Simulation summary

ordered Mg₂Si₀.₇₅Ge₀.₂₅ (space group Pm3̄m) by PBEsol → cell volume per atom 21 Å³ per atom
KYS₂ (space group R3̄m) by LDA → cell volume per atom 24 Å³ per atom; vs measured: volume = 25.54 Å³/atom (293 K, diffraction)
hcp Sc by LDA → cell volume per atom 23 Å³ per atom; vs measured: volume = 24.97 Å³/atom (diffraction)
body-centered cubic Ba by PBEsol (remark: doubtful) → cell volume per atom 58 Å³ per atom; vs measured: volume = 62.50 Å³/atom (5 K, diffraction)